Computed values

Calculations on cubic ZnY3C (Pm-3m, #221) with r2SCAN meta-GGA yield an unscreened plasma energy averaged over polarisation directions of 2.321 eV and a ρ_0λ averaged over transport directions of 14.85 10⁻¹⁶ Ω m².
Experiment gives ZrO2 (monoclinic, P21/c) a smallest direct gap of 5.3 eV (electron energy loss spectroscopy). With LAK, we obtain for rutile-type ZrO2 a calculated min. direct gap of 4.172 eV.